Compound, Symmetry, Case, Functional, Cell volume per atom [Å3/atom], observed
alpha-Co, P6₃/mmc, -1.6% axial strain in the [1-100] direction, MACE-MPA-0 (machine-learned potential), 10.8, unstrained Co (P63/mmc): volume 11.07 Å³/atom (diffraction)